crystal & space group & method & remark & average volume per atom [Å³/atom] & experiment \\
\hline
B1 PbTe & - & PET-MAD-S 1.6 (machine-learned potential) & - & 35.1 & volume 33.73 Å³/atom (diffraction) \\
Hg$_{3}$SnS$_{4}$ & Cmmm & DFT (r2SCAN) & - & 21.5 & - \\
Sn$_{2}$Si$_{6}$Ge$_{3}$C$_{5}$ & Imm2 & DFT-PBE & - & 15.6 & - \\
body-centered cubic Ta & - & DFT-PBEsol & - & 17.7 & volume 18.06 Å³/atom (diffraction) \\
Ba$_{2}$Sr$_{2}$Mg$_{2}$P$_{3}$Cl$_{3}$ & Cm & DFT-PBEsol & - & 29.5 & - \\
A-type Sc$_{2}$O$_{3}$ & - & DFT-PBE & - & 11.2 & Sc2O3 (Ia-3): volume 11.92 Å³/atom (diffraction) \\
MgAg2Al & Fm-3m & DFT-PBE & - & 17.3 & - \\
PdPt7Se8 & Pm & DFT-PBEsol & - & 19.5 & - \\
TiTaGe2Si2 & F222 & DFT-PBEsol & - & 14.9 & - \\
Sb4SeSTe4 & Pm & DFT-PBE & - & 33.0 & - \\
Y$_{2}$Bi$_{3}$SbO$_{8}$Br$_{2}$ & I4mm & DFT (r2SCAN) & - & 17.1 & - \\
Mg$_{2}$Cd$_{2}$SeS$_{3}$ & Cm & DFT-PBEsol & - & 24.5 & - \\
LaFe$_{2}$Ge$_{2}$ & I4/mmm & MACE-MPA-0 (machine-learned potential) & - & 17.7 & - \\
Co$_{2}$PdNi$_{2}$ & I4mm & MACE-MPA-0 (machine-learned potential) & - & 12.0 & - \\
ThCr2Si2-type SrCo$_{2}$P$_{2}$ & - & MACE-MPA-0 (machine-learned potential) & - & 16.8 & volume 16.71 Å³/atom (diffraction) \\
vacancy-ordered double perovskite Cs$_{2}$SnBr$_{6}$ & - & DFT (LDA) & - & 32.4 & - \\
K$_{2}$NaLiAu$_{4}$S$_{4}$ & Imm2 & MACE-MPA-0 (machine-learned potential) & doubtful: it relaxed to a cell whose proportions differ from the given one's by over 8% & 27.9 & - \\
thortveitite-type Sc$_{2}$Si$_{2}$O$_{7}$ & - & SevenNet-0 (machine-learned potential) & - & 11.8 & volume 11.47 Å³/atom (diffraction) \\
HfSnO$_{4}$ & Cmmm & DFT (LDA) & - & 12.0 & - \\
MgCd$_{2}$Zn$_{3}$O$_{6}$ & Cm & DFT-PBEsol & - & 13.1 & - \\
TiTa$_{2}$N$_{3}$ & I4/mmm & PET-OMAD-S (machine-learned potential) & - & 10.2 & - \\
HfZrPdPtSi2 & Pmc21 & DFT-PBEsol & - & 15.9 & - \\
ScGaO$_{3}$ & Cm & SevenNet-l3i5 (machine-learned potential) & - & 11.6 & - \\
chalcopyrite CuGaS$_{2}$ & I$\bar{4}$2d & PET-OMAD-S (machine-learned potential) & - & 18.3 & volume 18.75 Å³/atom (diffraction) \\
Pt$_{5}$CdP & P4/mmm & PET-OMat-S (machine-learned potential) & - & 16.1 & - \\
orthorhombic InS & - & DFT-PBEsol & - & 23.1 & volume 23.29 Å³/atom (diffraction) \\
Ti$_{3}$CN$_{2}$ & C2/m & PET-MAD-S 1.6 (machine-learned potential) & - & 9.8 & - \\
MgTiB$_{4}$ & Immm & DFT-PBE & - & 9.0 & - \\
InN & - & PET-MAD-S 1.6 (machine-learned potential) & - & 15.5 & volume 15.39 Å³/atom (diffraction) \\
BaSrZrTiO$_{6}$ & F$\bar{4}$3m & rigid-ion Morse (force field) & - & 13.4 & - \\
CoNi$_{2}$RuSi$_{8}$ & P4/mmm & GFN1-xTB (tight binding) & - & 14.9 & - \\
NbTa$_{2}$O$_{6}$ & P$\bar{3}$m1 & DFT (r2SCAN) & - & 10.2 & - \\